How well do first-principles methods describe BiPS4 (Ibca)?

Volume: experiment: 24.13 Å³/atom (diffraction) | calculated: revPBE 28.19 Å³/atom; DFT-HSE06 25.14 Å³/atom; r2SCAN-L 24.65 Å³/atom; MS2 24.47 Å³/atom; SCAN 24.6 Å³/atom; DFT-PBEsol 23.1 Å³/atom; r2SCANh 24.77 Å³/atom; revTPSS 24.21 Å³/atom; HSEsol 23.55 Å³/atom; DFT-r2SCAN 24.72 Å³/atom; DFT (LDA) 22.3 Å³/atom; HSE06+D3 22.67 Å³/atom; DFT-PBE 25.43 Å³/atom; PBE0 25.12 Å³/atom
Density: experiment: 4.18 g/cm³ (single crystal, directly measured density) | calculated: r2SCAN+rVV10 4.27 g/cm³